We ran AM05 on Ni3Fe (space group Fm-3m) and found that its volume is 10.7 Å3/atom. In experiments on Ni3Fe (Pm-3m), the volume is 11.14 Å³/atom (diffraction).
We ran PBE on MnCoPtNi (space group Pmmm) (+1.5% biaxial strain in the (001) plane) and found that its magnetic moment is 1.47 Bohr magnetons per atom.
We ran PBEsol on CuScO2 (space group P-6m2) (at 5 GPa) and found that its a is 3.575 Å, its lattice parameter c is 4.216 Å, its crystallographic density Dx is 5.000 g/cm^3, its average nearest-neighbour interatomic distance is 2.064 Å, its shortest Sc–neighbor distance in the first coordination shell is 2.064 Å and its maximum distance from Sc to its first-shell neighbors is 2.108 Å.
When Ba3B2As4 (space group P2_12_12_1) (at 4 GPa) is calculated with r²SCAN, the volume is 28.5 Å3/atom.
We ran rev-vdW-DF2 on WAsI (space group P-6m2) and found that its a is 3.393 Å, its lattice parameter c is 12.96 Å, its crystallographic density Dx is 9.917 g/cm^3 and its average nearest-neighbour interatomic distance is 2.690 Å.
When a sheet of MoSnSe4 is calculated with HSE06 (remark: doubtful: this k-mesh is coarse for a metal), the work function Φ is 5.36 eV.
When L12 Ni3Ge (space group Pm-3m) (at 8 GPa) is calculated with PBE, the mean magnitude of the group velocity on the Fermi surface is 1.607 10⁵ m/s.
We ran PBEsol on Ga4As3Bi (space group Pmm2) and found that its maximum distance from As to its first-shell neighbors is 2.489 Å.